First-principles data

| compound | symmetry | system | method | result | expt. |
|---|---|---|---|---|---|
| HfZrVSe6 | R3, rhombohedral | same cell size and shape as HfZrVS6 | HSE12s | computed band gap 0.00 eV | - |
| Ag2UF6 | P-62m | - | PBEsol | density 7.670 g/cm³; mean distance to the nearest neighbour 2.320 Å; lattice constant a 6.212 Å; lattice constant c 3.678 Å; mean distance from the Ag site to its 6 nearest neighbours 2.565 Å | - |
| Tl2MnNiF7 | Imma, orthorhombic | - | r2SCAN | magnetic moment 0.18 μB/atom | - |
| PdCoSn6 | R-3 | - | optPBE-vdW | density of states within about 0.2 eV of the Fermi level 0.639 states/eV per atom | - |
| V2Ir3Zn | P4/mmm, tetragonal | - | PBEsol | formation energy -0.44 eV/atom | - |
| Y3MnO | P4/mbm | - | v2-sregTM | magnetic moment 0.64 μB/atom | - |
| Cs6BiSbTe6 | R3m, rhombohedral | - | TASK | computed smallest direct gap 1.886 eV | - |
| Ca4As2ClI | R-3m, rhombohedral | - | SCAN+rVV10 | computed smallest direct gap 2.025 eV | - |
| C4H4N8 | P21/c, monoclinic | under 0.5 GPa pressure | rVV10 | electron effective mass 1.60 m_e | - |
| RbPbBr3 | R-3c | - | r2SCAN | volume 39.4 Å³/atom | - |
| Cd2Zn2TeS3 | Cm, monoclinic | - | LDA+U | hole mass (harmonic mean over directions) 0.254 m_e | - |
| C4H8N3O4P | P1 | at 3 GPa | HSE06+D3 | volume 8.3 Å³/atom | C4H8N3O4P (P1) at ambient pressure: volume = 9.61 Å³/atom (293 K, diffraction) |
| CaLaAuGa | P-43m, cubic | - | r2SCAN | density 7.209 g/cm³; mean distance to the nearest neighbour 3.204 Å; lattice constant a 7.433 Å | - |
| Pd5Mn2Sb | I4/mmm | - | HSE06 | magnetic moment 0.00 μB/atom | - |
| V2Pt3S4Se6 | P3m1, trigonal | (0001)-plane biaxial strain: -0.75% | HSE06+D3(BJ) | computed band gap 0.00 eV | - |
| Co5NiSn6 | Cmmm | - | PET-OMat-S (machine-learned potential) | formation energy 0.12 eV/atom | - |